Simulation summary

PBE+D3(BJ) predicts that WMoSe4 in C2/m has an average interlayer distance d of 6.377 Å.
LDA predicts that neutral Sb on the Te site ($\mathrm{Sb_{Te}}$) (site 2 of 6) in a sheet of BiSb$_{3}$Te$_{6}$ (20-site supercell, all Δμ = 0 relative to the elemental phases) (remark: doubtful: it includes the strain energy of another functional's geometry) has a defect formation energy of 0.86 eV.
PBE predicts that a C$_{3}$HfTa$_{2}$(001) slab in Immm (4.8 Å thick) has an average DOS within approximately ±0.2 eV of the Fermi level of 0.670 states/eV per atom.
PBEsol predicts that a neutral S vacancy (site 2 of 2) in 4H-ZnS in P63mc (under +1.6% of biaxial strain in the (0001) plane, 32-atom cell, Zn-rich) has a defect formation energy of 2.20 eV.
PBEsol gives a zincblende GaSb(110) slab (6.5 Å thick) a γ$_{surf}$ of 0.58 J m-2.
rVV10 gives a neutral Ge vacancy (site 2 of 4) in Sn2Ge2SSe3 in Pm (32-atom cell, from the pure elements) a defect formation energy of 1.61 eV.
PBE predicts that a HfO$_{4}$W(010) slab in Pmn2$_{1}$ (9.8 Å thick) has a γ$_{surf}$ of 1.04 J m-2.
PBEsol gives a Bi-for-Sb substitution ($\mathrm{Bi_{Sb}}$) (site 4 of 4) in BaCaSb$_{4}$ in Pm (1 out of 16) an average DOS within approximately ±0.4 eV of the Fermi level of 0.295 states/eV per atom.
r²SCAN+rVV10 gives a sheet of r-BN in R3m (2 layers) a calculated lowest direct band-gap energy E$_{dir}$ of 5.205 eV. As measured, BN (hexagonal (layered), P63/mmc) has a smallest direct gap of 6.42 eV (film, 300 K, photocurrent excitation spectroscopy).
PBE gives a neutral Al vacancy ($\mathrm{V_{Al}}$) in AlGa$_{2}$O$_{6}$Sc in R3 (40-site supercell, all Δμ = 0 relative to the elemental phases) a defect formation energy of 11.28 eV.
PBEsol gives a Fe-for-Co substitution ($\mathrm{Fe_{Co}}$) in AlCo in R$\bar{3}$m (1 out of 16) an average DOS within approximately ±0.4 eV of the Fermi level of 0.923 states/eV per atom, a spin polarisation of the electronic states near the Fermi level of -29.40 %, a total spin moment m$_{s}$ of the cell of 11.06 Bohr magnetons and a maximum atom-resolved spin moment of 2.009 Bohr magnetons.
PBE predicts that a neutral Ti vacancy ($\mathrm{V_{Ti}}$) (site 2 of 2) in MoSi$_{8}$Ti$_{3}$ in Imm2 (36-site supercell, all Δμ = 0 relative to the elemental phases) has a defect formation energy of 2.14 eV.
PBE predicts that a neutral As vacancy ($\mathrm{V_{As}}$) (next to 3 Al and 1 Ga) in CuPt-ordered AlAs$_{2}$Ga (28-atom host supercell) (remark: doubtful) has a total spin moment m$_{s}$ of the cell of 0.481 Bohr magnetons and a maximum atom-resolved spin moment of 0.060 Bohr magnetons.
PET-OMat-S (machine-learned potential) predicts that the (11-20) surface of SrSnMoO6 in P312 (5.3 Å film) has a γ$_{surf}$ of 0.63 J m-2.
PBEsol predicts that neutral Al on the C site ($\mathrm{Al_{C}}$) in AlCNbTi in P$\bar{6}$m2 (32-atom supercell at +0.5% (0001) epitaxial strain) has an avg. 1NN radial relaxation around the defect (+ outward, − inward) of 0.203 Å and a largest displacement magnitude among host-lattice atoms of 0.275 Å.
PBEsol predicts that BiSb$_{3}$SeTe$_{5}$ in Cm has a cell volume per atom of 31.1 Å³/atom.